Calculated properties

Q: What does HSE06 hybrid DFT give for a (001)-oriented monoclinic CrF2 surface (space group #14) (11.8 Å film)?
A: The largest local magnetic moment (spin contribution) is 3.773 μ_B.

Task: estimate the DFT (PBE) result for a neutral Mg vacancy in hexagonal MgTe (space group #181) (24-atom cell).
Answer: largest local magnetic moment (spin contribution) 0.000 μ_B

Task: estimate the DFT-LDA result for a 2D sheet of monoclinic Br6CdNi2 (space group #12) (2 layers).
Answer: largest local magnetic moment (spin contribution) 1.332 μ_B

Task: estimate the DFT-LDA result for cubic Laves phase Al2Dy.
Answer: largest local magnetic moment (spin contribution) 5.446 μ_B
When it is measured, the ordered moment is 9.1 μB (C15, for Dy, neutron diffraction).

Q: What does r2SCAN meta-GGA give for gaspéite (CNiO3) (remark: not the ground state)?
A: The largest local magnetic moment (spin contribution) is 1.682 μ_B.
Experiment gives CNiO3 (R-3c) an ordered moment of 1.9 μB (for Ni, at 4.5 K, by neutron diffraction, on a powder).

Q: What does PBE+U give for MnS (space group R-3m)?
A: The largest local magnetic moment (spin contribution) is 4.408 μ_B.
Experimentally, MnS (α, Fm-3m) has an ordered moment of 5 μB (for Mn, low temperature, neutron diffraction).

Q: What does PBE+D3(BJ) give for a 2D sheet of rhombohedral CrGeTe3 (space group #148) (1 layer)?
A: The largest local magnetic moment (spin contribution) is 2.818 μ_B.

Q: What does BLYP give for orthorhombic CrO3Zr (space group #62) (remark: not the ground state)?
A: The largest local magnetic moment (spin contribution) is 3.542 μ_B.

Q: What does HSEsol give for Zr substituting for Gd in GdO (space group F-43m) (1 in 16)?
A: The largest local magnetic moment (spin contribution) is 6.985 μ_B.

Q: What does DFT-LDA give for a sheet of TiVO4?
A: The largest local magnetic moment (spin contribution) is 0.814 μ_B.

Task: estimate the DFT (PBE) result for an Al substitutional on Pb in tetragonal N4PbSi2 (space group #122) (1 in 4).
Answer: largest local magnetic moment (spin contribution) 0.061 μ_B

Q: What does revPBE give for triclinic Li2NiO8W2 (space group #2)?
A: The largest local magnetic moment (spin contribution) is 1.568 μ_B.
Experiment gives it an ordered moment of 1.8 μB (triclinic, for Ni, 1.5 K, neutron powder diffraction).